Calculated properties

| crystal | space group | system | theory | atomic volume [A^3/atom] | lab value |
|---|---|---|---|---|---|
| Cu3Au-type HfIr₃ | - | - | SCAN | 14.9 | volume = 15.13 Å³/atom (diffraction) |
| rhombohedral silver | R3̄m, No. 166 | - | r²SCAN | 17.3 | Ag (Fm-3m): volume = 17.05 Å³/atom (293 K, diffraction) |
| rhombohedral YSc₂InN₄ | R3m, No. 160 | - | PET-MAD-S 1.6 (machine-learned potential) | 12.4 | - |
| Pd4GeSi | P-6 | - | PET-OMAD-S (machine-learned potential) | 14.3 | - |
| PbSnSSe | Amm2 | - | GGA-PBEsol | 25.4 | - |
| rhombohedral Ag₃Au₃Sb₂ | R3m, No. 160 | - | GGA-PBEsol | 19.0 | - |
| tetragonal ordered Sn₀.₂₅Ge₀.₇₅ | P4̄m2, No. 115 | chemically ordered, P4̄m2 | GFN1-xTB (tight binding) | 26.1 | - |
| trigonal Ta₅SiC₆ | P31m, No. 157 | - | GGA-PBEsol | 12.4 | - |
| monoclinic ordered GeS₀.₂₅Se₀.₂₅Te₀.₅ | Pm, No. 6 | - | rev-vdW-DF2 | 25.5 | - |
| trigonal ordered WS₀.₅Se₁.₅ | P3m1, No. 156 | - | r2SCAN+rVV10 | 20.0 | - |
| orthorhombic AlCoPtNi | Pmmm, No. 47 | under uniaxial strain of +1% in the [001] direction | PET-OMat-S (machine-learned potential) | 12.7 | - |
| tetragonal TaVIr₂ | P4/mmm, No. 123 | - | GGA-PBE | 15.0 | - |
| rhombohedral TiTaC₂ | R3̄m, No. 166 | (0001)-plane biaxial strain: -1.5% | GGA-PBEsol | 10.2 | - |
| trigonal PbSi₅C₆ | P3m1, No. 156 | (101̄0)-plane biaxial strain: +1.6% | GGA-PBEsol | 11.8 | - |
| trigonal ordered Ga₀.₅Al₀.₅As₀.₅Sb₀.₅ | P3m1, No. 156 | - | WC | 25.9 | - |
| trigonal AlBP₂ | P3̄m1, No. 164 | - | PBE+D4 | 14.2 | - |
| trigonal ordered Ga₀.₅Sc₀.₅N | P3m1, No. 156 | - | optB88-vdW | 13.2 | - |
| tetragonal Ni₅Zn₄Sn | P4/mmm, No. 123 | - | GGA-PBE | 12.9 | - |
| W | Im-3m | - | r²SCAN | 15.7 | volume = 15.85 Å³/atom (diffraction) |
| orthorhombic Lu₂YN₃ | Immm, No. 71 | - | GGA-PBEsol | 13.4 | - |
| orthorhombic ordered AlAs₀.₁₂₅P₀.₁₂₅Sb₀.₇₅ | Amm2, No. 38 | - | PET-OMat-S (machine-learned potential) | 28.0 | - |
| tetragonal TiAuCu₂ | P4/mmm, No. 123 | (001)-plane biaxial strain: -2% | MACE-MPA-0 (machine-learned potential) | 14.5 | - |
| rhombohedral AgZn₅AlSn | R3m, No. 160 | - | GGA-PBEsol | 17.3 | - |
| cubic RbNaSe | F4̄3m, No. 216 | - | GGA-PBEsol | 34.8 | - |